AlMn2ScAs (space group I4mm), opposite spins on successive (110) layers by PBEsol → calculated energy band gap 0.00 eV
AlGaInP3 (space group Cm), pressure: 1 GPa by GW (G₀W₀@PBE) → calculated energy band gap 2.17 eV
InBGe (space group P6_3/mmc) by r2SCAN → calculated energy band gap 0.00 eV
Al3In2BN6 (space group Cm) by PBE → calculated energy band gap 1.59 eV
Sc2OSeTe (space group P1) by PBE → calculated energy band gap 0.00 eV
RuMo (space group Pm-3m) by rSCAN → calculated energy band gap 0.00 eV [measured: Mo0.5Ru0.5 (alloy): band gap = 0 eV (a metal, no gap)]
InTe, two-dimensional crystal by HSE06 → calculated energy band gap 2.04 eV
Al3PAsSb (space group P3m1), ε_[11-20] = -2%, uniaxial by PBE0 → calculated energy band gap 1.63 eV
MnMoTi2 (space group P2/m) by PBEsol → calculated energy band gap 0.00 eV
GaBNP (space group P3m1), pressure: 15 GPa by GW (G₀W₀@PBE) → calculated energy band gap 1.69 eV
Sb4S3Se3 (space group P2_1/m), -0.5% isotropic strain within the (001) plane by HSE06 → calculated energy band gap 1.36 eV [measured: Sb4S3Se3 (alloy, Pnma): band gap = 1.33 eV (nanostructure, optical absorption)]
GaYN2 (space group Cm), keeping the InGaN2 lattice by HSE06@PBE → calculated energy band gap 2.99 eV
2H-WSSe (space group P63mc) by r2SCAN → calculated energy band gap 0.92 eV [measured: WSSe (P3m1): optical gap = 1.84 eV (film, 1 layer, photoluminescence band centre)]
MoO3 (space group Cmcm) by LDA (remark: doubtful: the gap is so narrow that the bands may be crossed or inverted) → calculated energy band gap 0.03 eV [measured: MoO3 (Pnma): band gap = 2.9 eV (crystalline)]
AlGa2Sb3 (space group I-4m2), -2% isotropic strain within the (001) plane by PBE+D3(BJ) → calculated energy band gap 0.50 eV
Ba3Sn2TiO9 (space group P4/mmm), -1.6% biaxial strain in the (100) plane by PBEsol → calculated energy band gap 1.82 eV